DFT results

Q: What does GGA-PBEsol give for orthorhombic Zn<sub>4</sub>CdSe<sub>4</sub>Te (Imm2) (pressure: 1.5 GPa)?
A: The calculated lowest direct bandgap is 0.734 eV.

Task: estimate the r²SCAN result for Ta2O5 (C2/m) (+2% biaxial strain in the (100) plane, other dimensions held).
Answer: calculated lowest direct bandgap 3.749 eV
Measurements on unstrained Ta2O5 (Amm2) find a band gap of 4.0 eV (powder, diffuse reflectance).

Q: What does DD-RSH-CAM give for orthorhombic magnesium orthovanadate (Mg<sub>3</sub>V<sub>2</sub>O<sub>8</sub>) (Cmce) ((001) biaxial strain, ε = -1%)?
A: The calculated lowest direct bandgap is 7.025 eV.
Experiment gives unstrained Mg3V2O8 (Cmce) an optical gap of 3.85 eV (fundamental absorption boundary, optical absorption).

Q: What does HSE give for tetragonal Sn<sub>2</sub>ZrGeO<sub>8</sub> (I-4)?
A: The calculated lowest direct bandgap is 4.086 eV.

Q: What does DFT-LDA give for orthorhombic AlIn<sub>4</sub>PAs<sub>4</sub> (Imm2)?
A: The calculated lowest direct bandgap is 0.196 eV.

Task: estimate the HSE result for Al2Zr2O7 (Fd-3m).
Answer: calculated lowest direct bandgap 1.199 eV

Task: estimate the HSE result for rhombohedral Ga<sub>4</sub>BP<sub>5</sub> (R3m).
Answer: calculated lowest direct bandgap 1.416 eV and hole conductivity effective mass (directional harmonic mean) 0.237 mₑ

Task: estimate the HSE result for Cu2ZnSiSSe3 (Cm).
Answer: calculated lowest direct bandgap 1.782 eV

Task: estimate the HSE result for trigonal Mg<sub>2</sub>SrP<sub>2</sub>O<sub>8</sub> (P-3).
Answer: calculated lowest direct bandgap 6.687 eV

Task: estimate the DD-RSH-CAM+SOC result for tetragonal BeBa<sub>2</sub>N<sub>2</sub> (I4/mmm) (uniaxial [100] strain of -0.75%).
Answer: calculated lowest direct bandgap 2.087 eV

Q: What does DFT-LDA give for hexagonal AlScCO (P6<sub>3</sub>mc) (uniaxial [1-100] strain of -0.8%)?
A: The calculated lowest direct bandgap is 2.170 eV.

Q: What does HSE give for rhombohedral ordered Rb<sub>2</sub>Se<sub>0.5</sub>Te<sub>0.5</sub> (R-3m) (under biaxial strain of -3.6% in the (11-20) plane, other dimensions fixed)?
A: The calculated lowest direct bandgap is 2.820 eV, the E(ε) − E(0) is 12.96 meV per atom and the average in-plane stress (σ<sub>xx</sub> + σ<sub>yy</sub>)/2 (tensile > 0) is -1.302 GPa.

Q: What does TASK give for B3PAsSb (P3m1) (-0.8% uniaxial strain along [0001])?
A: The calculated lowest direct bandgap is 1.822 eV.

Q: What does HSE give for In2O3 (R-3) (+2.25% shear strain between [11-20] and [1-100])?
A: The calculated lowest direct bandgap is 2.725 eV.
Experiment gives unstrained In2O3 (Ia-3) a band gap of 2.7 eV.

Q: What does HSE give for HgCd2Te3 (Pmn21) (on the lattice of PbCd2Te3)?
A: The calculated lowest direct bandgap is 1.508 eV.

Q: What does HSE give for Cs2Al2As2S (C2/m) (at 6 GPa)?
A: The calculated lowest direct bandgap is 2.385 eV.